Si3As4 (P-43m) / r2SCAN+rVV10 / lattice contribution to the thermal conductivity along a at 300 K (Boltzmann transport, r2SCAN functional): 20.43 W/(m·K) / lattice contribution to the thermal conductivity along b at 300 K (Boltzmann transport, r2SCAN meta-GGA): 20.43 W/(m·K) / lattice thermal conductivity κ_L in the c direction at 300 K from the phonon BTE with the r2SCAN functional: 20.43 W/(m·K) / cutoff MFP giving half of the total lattice thermal conductivity at 300 K by the BTE with the r2SCAN meta-GGA: 87.9 nm / isotopically pure average lattice thermal conductivity at 300 K (r2SCAN, BTE): 20.72 W/(m·K) / relative weight of four-phonon processes in the scattering of heat-conducting phonons at 300 K (r2SCAN Boltzmann transport): 5.0 %
CdBe3S4 (R3m) / HSE / calculated energy band gap: 2.92 eV
α-SrGeO3 / HSE / calculated energy band gap: 5.31 eV [lab value: band gap = 5.2 eV (optical transmission)]
strontium gallium silicide (Sr4GaSi3) (Pmm2) / r2SCAN+rVV10 / crystal density: 3.71 g/cm³ / decomposition energy ΔE_d (compound minus competing phases): 4 meV per atom / atomization energy per atom: 3.72 eV/atom / DOS at the Fermi level: 0.25 per eV per atom
indium titanium nitride (InTiN2) (R-3m) / GGA-PBEsol / shear elastic modulus: 103 GPa / elastic modulus (E): 265 GPa
CdS (P63mc) / r2SCAN, static, by perturbation theory / static SHG coefficient d for parallel polarizations in the optimal direction: 15.75 pm/V / powder d_eff in the static limit: 8.88 pm/V
ZrTe4 (P4/mcc) / r2SCAN+rVV10 / ΔH_f: -0.66 eV/atom
zirconium zinc oxide (Zr4Zn2O) (C2/m) / r2SCAN with the coupling to phonons / γ (r2SCAN): 26.49 mJ/(mol K²)
molybdenum oxide (Mo2O3) (R-3c), temperature: 300, mass of: O, mass: 40.0 / Boltzmann equation in the hybrid HSE06, with O's mass set to 40 (remark: without scattering by electrons) / HSE06 phonon thermal conductivity in the b direction at 300 K from Boltzmann transport theory with one element's mass artificially altered: 27.83 W/(m·K) / c-axis lattice thermal conductivity κ_l at T = 300 K from Boltzmann transport with the HSE06 hybrid functional and a modified mass for one element: 37.48 W/(m·K)
κ-Co3AlC (Pm-3m) / r²SCAN / cell volume per atom: 10.3 Å3/atom
RbPO2F2 (Pnma) / GGA-PBEsol / calculated minimum direct band gap: 5.34 eV / calculated band gap in the presence of spin-orbit coupling: 5.30 eV
barium yttrium copper telluride (BaYCuTe3) (Cmcm) / HSE06, with r2SCAN's spin-orbit correction / calculated photodiode E_g: 0.97 eV
La-Co-In compound La9Co2In3 (P-3m1) / Meep, on r2SCAN / ER of the wire-grid polarizer (WGP) at 193 nm: 7.5 dB / wire-grid transmission for the passed polarisation at 193 nm: 27 %
Sr-Mg-In compound SrMg5In2 (Immm) / r2SCAN, for the best-conducting or the mean polarisation (remark: above a zero of ε1 at 1.07 eV that is too damped to count) / lowest plasmon energy (best-conducting or mean polarization): 10.70 eV
tetragonal GeO2, start: r²SCAN, carriers: holes / G0W0 from r2SCAN / G0W0 hole effective mass along the lightest direction: 1.26 m0 / m_h* (G0W0, heaviest direction): 1.87 m0 / assured valence-band density of states effective mass in the G0W0 approximation: 1.41 m0 / p-type Fermi surface complexity factor N_v*K* from G0W0: 1.0 / assured N_v*K* for holes from single-shot GW: 1.0
Sc-Co-In compound Sc3Co2In4 (P-6) / GGA-PBEsol / cell volume per atom: 18.5 Å3/atom
spinel In5CuS8 / r²SCAN / shear elastic modulus: 29 GPa / elastic modulus (E): 77 GPa
yttrium copper germanide (Y2CuGe) (Amm2) / r2SCAN with spin-orbit coupling / average band spin splitting at the Fermi energy calculated with r2SCAN: 16 meV
RbH3P2O6 (P-1), element: P, hole: whole / r2SCAN, with a whole hole / position of the first maximum in the first derivative of the full-core-hole P K-edge XAS spectrum: 2149.8 eV / energy of the first absorption maximum at the phosphorus K edge in the full-core-hole (FCH) approximation: 2150.5 eV / X-ray absorption cross section at the first maximum of the phosphorus K edge in the full-core-hole approximation: 0.560 Mb / P K-edge XANES main peak position with a full core hole: 2150.5 eV
Gd2SiI2 (P-3m1) / r²SCAN / ΔH_f: -1.30 eV/atom
yttrium beryllium sulfide (Y5BeS4) (I4/m) / r²SCAN / bulk elastic modulus: 85 GPa
gallium tantalum oxide (GaTa3O9) (Pmc21) / r2SCANh / net magnetization: 0.00 μB per atom
orthorhombic AlDyO3 / PBE0 (remark: without LO-TO splitting) / highest optical phonon frequency at Γ: 743 cm-1
SnZnAg2Te3Se (Cm) / GGA-PBEsol / cell volume per atom: 29.7 Å3/atom
defect chalcopyrite Ga2CdTe4 / HSEsol (remark: without LO-TO splitting) / highest optical phonon frequency at Γ: 223 cm-1 [lab value: highest zone-centre phonon = 234 cm⁻¹ (Raman scattering)]
ordered In0.25Ga0.75N (Pmn21) / r²SCAN / calculated Kane energy at the minimum direct band gap: 3.22 eV
neodymium bismuth selenide (Nd3Bi2Se) (P-3m1), (10-13) surface plane / r2SCAN+rVV10 / surface energy σ: 0.80 J/m2
gadolinium zinc titanium oxide (Gd2ZnTiO6) (P21/c) / r2SCAN+U / cell volume per atom: 11.7 Å3/atom
yttrium vanadium oxide (Y2V2O7) (P-1) / r2SCAN+U / net magnetization: 0.18 μB per atom
Zr2Co2Zn (P4/mbm) / r2SCAN+rVV10 / current spin polarisation (positive for majority spin): 0.00 % / root mean square Fermi velocity: 2.75 10⁵ m/s / lowest plasma frequency ω_p along any direction: 2.35 eV / ρλ: 21.0 10⁻¹⁶ Ω m² / ρλ along the best axis: 16.1 10⁻¹⁶ Ω m² / ρ × λ (worst-case axis): 24.8 10⁻¹⁶ Ω m²
ZnCu2SiSe3S (Cm) / r²SCAN / κ_L along the highest-κ direction at 300 K (r2SCAN, BTE): 5.41 W/(m·K)
scandium nickel silicide (ScNi4Si2) (P42/mnm) / r²SCAN / ΔH_f: -0.66 eV/atom